DFT results

Nb2Se5 in I4/mmm / SevenNet-0 (machine-learned potential) / minimum optical phonon frequency ω_min at the Γ point (imaginary modes negative): -64.05 cm^-1
MgSnSb2 in R3m / r2SCAN meta-GGA / ρ: 4.608 g/cc / ⟨dNN⟩: 2.794 Å / lattice constant a: 4.638 Å / average Sb-site bond length (4 nearest neighbors): 2.840 Å
InGa3Al2P6 in Pm, +1% uniaxial strain along [010] / HSE06@PBE / calculated band gap Eg: 2.24 eV
Ta2W3CN4 in Amm2, -0.5% uniaxial strain along [001] / GGA-PBEsol / d_max from C to its first coordination shell: 2.220 Å / ⟨ε⊥⟩: 0.112 %
WReTe4 in P-6m2, at 3 GPa / rev-vdW-DF2 / relative volume change: -6.924 %
MoNbTi2O8 in C2/m / r2SCAN meta-GGA (remark: doubtful) / V/N: 11.1 A^3/atom
Ge2Si in Imm2, at 4 GPa / DFT-LDA / hole effective mass (harmonic mean over directions): 0.149 m0
SnWO5 in Pm / r2SCAN meta-GGA / V/N: 13.6 A^3/atom
half-Heusler LuNiSb / GGA-PBEsol / arithmetic mean of the Voigt and Reuss shear moduli: 68.46 GPa / aggregate Young's modulus Y (VRH): 169.8 GPa / elastic modulus C11: 214.7 GPa / elastic modulus C12: 55.77 GPa / elastic modulus C44: 61.96 GPa
InGa5N6 in P3m1, -1.5% biaxial strain in the (0001) plane / GGA-PBEsol / me*: 0.14 m0
CuCdCrF6 in P-31c / PBE+U / V/N: 13.7 A^3/atom
beta-MgCl2 in P-3m1, +1% biaxial strain in the (0001) plane / r2SCAN meta-GGA / calculated direct gap Eg,dir: 6.251 eV [experiment: unstrained MgCl2 (R-3m): band gap = 7.5 eV (estimated from Cl K X-ray emission and absorption spectra)]
ReRu3 in P6_3/mmc, +0.75% biaxial strain in the (10-10) plane / PET-OMAD-S (machine-learned potential) / ΔE vs. the undeformed cell: 3.024 meV atom⁻¹ / mean in-plane normal stress in the tension-positive convention: 4.643 GPa
KNaH4N2 in Pm / GGA-PBEsol / calculated band gap Eg: 2.01 eV
NbZrCN in P4/mmm, at 4 GPa / r2SCAN meta-GGA / density of states at the Fermi level: 0.334 states/eV per atom / mean Fermi velocity ⟨vF⟩: 8.276 10⁵ m/s
InAl7N8 in Cm, +1.6% uniaxial strain along [100], other dimensions held / DFT-LDA / calculated band gap Eg: 2.57 eV
Pt3CuAl4 in R3 / GGA-PBEsol / calculated band gap Eg: 0.00 eV
SnGe4Se5 in Cm / GGA-PBEsol / formation energy: -0.28 eV/atom
hexagonal cadmium telluride, +2% biaxial strain in the (0001) plane / PET-OMat-S (machine-learned potential) (remark: without LO-TO splitting) / top zone-centre optical mode: 132 cm^-1 [experiment: unstrained CdTe (F-43m): highest zone-centre phonon = 141 cm⁻¹ (Raman scattering)]
Cu2AlGaO4 in P-3m1 / DFT-LDA / V/N: 10.2 A^3/atom
nickel monoaluminide in P-3m1 / GGA-PBEsol / basal-plane ρλ: 8.622 10⁻¹⁶ Ω m² / ρ × λ parallel to the c axis: 8.990 10⁻¹⁶ Ω m²
Nb5C2N3 in R-3m, at 4 GPa / GGA-PBEsol / lattice constant a: 3.100 Å / cell length c: 38.20 Å / ρ: 8.311 g/cc / ⟨dNN⟩: 2.180 Å / shortest C–neighbor distance in the first coordination shell: 2.165 Å / d_max from C to its first coordination shell: 2.167 Å
wurtzite lithium bromide in P6_3mc / GGA-PBEsol / arithmetic mean of the Voigt and Reuss shear moduli: 6.06 GPa / aggregate Young's modulus Y (VRH): 16.58 GPa / elastic modulus C11: 29.08 GPa / elastic modulus C12: 17.63 GPa / elastic modulus C13: 16.23 GPa [experiment: LiBr (NaCl structure, Fm-3m): Young's modulus = 37.67 GPa (polycrystal, 298 K, Voigt-Reuss-Hill average of single-crystal constants, from single-crystal elastic constants); LiBr (rock salt, Fm-3m): shear modulus = 15.06 GPa (295 K, Hill average of single-crystal elastic constants, ultrasonic pulse)]
Ba3Ru2O7 in I4/mmm, -1% uniaxial strain along [001] / GGA-PBEsol / lattice constant a: 3.973 Å / cell length c: 21.11 Å / ρ: 7.238 g/cc / ⟨dNN⟩: 2.170 Å / shortest O–neighbor distance in the first coordination shell: 1.986 Å / d_max from O to its first coordination shell: 2.017 Å
Pb2AlNbO6 in P4/mmm, +2.4% biaxial strain in the (110) plane / GGA-PBEsol / lattice constant a: 3.958 Å / cell length c: 7.987 Å / ρ: 8.371 g/cc / ⟨dNN⟩: 2.109 Å / shortest Al–neighbor distance in the first coordination shell: 1.979 Å / d_max from Al to its first coordination shell: 1.984 Å
nickel monosilicide in Pmmn, +2.4% uniaxial strain along [010] / GGA-PBEsol / V/N: 11.3 A^3/atom [experiment: unstrained NiSi (Pnma): volume = 12.10 Å³/atom (diffraction)]
HZO in P-4m2, -1.6% uniaxial strain along [110] / DFT-LDA / ΔE vs. the undeformed cell: 4.284 meV atom⁻¹ / axial stress under uniaxial loading (tensile positive): -7.718 GPa
Y2Mn2N3Cl3 in P-6m2 / GGA-PBE / lattice constant a: 3.734 Å / cell length c: 14.99 Å / ρ: 3.999 g/cc / ⟨dNN⟩: 2.269 Å
Sr2TiNbO6 in P4/mmm / SevenNet-l3i5 (machine-learned potential) / elastic modulus C44: 67.24 GPa
Cd2SeTe in P3m1 / GGA-PBEsol / V/N: 31.1 A^3/atom
Al4As3Sb in R3m / r2SCAN meta-GGA / V/N: 24.4 A^3/atom
CoNi3Si8 in C2/m, +1% uniaxial strain along [010] / GFN1-xTB (tight binding) / V/N: 14.6 A^3/atom